ReNa₂O₄Cl in P4̄, tetragonal by r2SCAN -> ΔHf -1.9 eV/atom
CoO₂H in R3m, rhombohedral by HSE06 -> calculated smallest direct gap 4.24 eV
BaVB₂O₆ in R3̄, rhombohedral by r2SCAN (remark: the magnetic order is undecided) -> site magnetic moment (max.) 0.83 μB, magnetization 0.10 T, energy by which FM order is favored over the best competing order 1 meV per magnetic atom
Hg₈PdCo in Pm3̄m, cubic by r2SCAN -> site magnetic moment (max.) 1.42 μB, magnetization 0.00 T, magnitude of the spin polarization at the Fermi level 0.0 %, energy by which FM order is favored over the best competing order -68 meV per magnetic atom
CrNa₂F₄ in P2₁/c, monoclinic by a learned potential, at 300 K with vibrations, on a structure that the potential relaxed and DFT didn't -> MLIP atomic volume at 300 K with phonon contributions 12.89 Å^3/atom; vs observed: volume = 12.92 Å³/atom (diffraction)
Au₃Rb₃Sb₂ in R3̄m, rhombohedral by PBE -> magnetic moment per atom 0.0 μ_B/atom
hexagonal InSc₃ in P6₃/mmc, hexagonal by PBE -> ΔHf -0.3 eV/atom
PdCa₂I₂ in P3̄m1, trigonal by HSE06 -> calculated smallest direct gap 1.18 eV
NaAsS2 in P21/c by r2SCAN -> electronic contribution to the dielectric constant from r2SCAN 5.27
Mg3VO4 in R-3m by r2SCAN -> calculated band-gap energy 2.0 eV
Ni₂Ce₃B₂N₃ in I4/mmm, tetragonal by r2SCAN -> ΔHf -1.2 eV/atom
GaTeBr in P2₁/c, monoclinic by PBE -> ΔHf -0.6 eV/atom
cubic CaZrF6 in Fm-3m by r²SCAN0 -> ΔHf -4.2 eV/atom
MgPbTl₂Te₄ in I4̄2m, tetragonal by HSE06 -> calculated band-gap energy 0.2 eV
GaCu₂Li₇ in Imma, orthorhombic by r2SCAN -> ρ_calc 2.74 g/cm^3, cohesive energy 2.22 eV/atom, electronic DOS g(EF) 0.40 per eV per atom
NiMg₂KH₈ in P3̄m1, trigonal by r2SCAN -> magnetic moment per atom 0.0 μ_B/atom
Cr₂O₃ in R3̄, rhombohedral by r²SCAN+U -> calculated smallest direct gap 2.02 eV; vs observed: Cr2O3 (corundum, R-3c): smallest direct gap = 3.2 eV (film, 300 K, UV-Vis-IR absorption)
TiCl₃ in Immm, orthorhombic by r²SCAN+rVV10 -> magnetic moment per atom 0.2 μ_B/atom
FeMnAs in Pnma, orthorhombic by r2SCAN -> ΔHf -0.2 eV/atom
CrHg₃S₂F₆ in P3̄m1, trigonal by r²SCAN+rVV10 (remark: the magnetic order is undecided) -> magnetic moment per atom 0.2 μ_B/atom
La2Y4O9 in C2/m by r2SCAN -> ΔHf -3.8 eV/atom
quartz-type BAsO4 in P3121 by PBE -> calculated smallest direct gap 4.12 eV
LaAcTi2O6 in R32 by r2SCAN -> magnetic moment per atom 0.2 μ_B/atom
Co₈O₁₉P₄Cl in P1, triclinic by r²SCAN+U -> site magnetic moment (max.) 2.80 μB, magnetization 0.03 T, energy by which FM order is favored over the best competing order -63 meV per magnetic atom
AgSbI₄ in P2/m, monoclinic by r²SCAN+rVV10 -> volume per atom 37 Å^3/atom
CoRhCl6 in R3 by r²SCAN+U -> site magnetic moment (max.) 2.60 μB, magnetization 0.13 T, magnitude of the spin polarization at the Fermi level 99 %, energy by which FM order is favored over the best competing order -13 meV per magnetic atom
ReK₂Br₆ in I4/m, tetragonal by r²SCAN+rVV10 -> bulk modulus B 18 GPa
Th₂CN₄ in C2/m, monoclinic by r²SCAN+rVV10 -> ρ_calc 6.54 g/cm^3, cohesive energy 7.06 eV/atom
BiGa₂Au₂ in P6₃/mmc, hexagonal by r2SCAN -> ρ_calc 11.26 g/cm^3, ΔE vs. competing phases 46 meV per atom, cohesive energy 3.09 eV/atom, electronic DOS g(EF) 0.35 per eV per atom
LiOCN in R3m by r2SCAN -> volume per atom 11 Å^3/atom
(SOCl2)(POCl3) in P21 by r²SCAN+D4 -> volume per atom 25 Å^3/atom
LiNiPtGe in Pmmm by r2SCAN -> bulk modulus B 154 GPa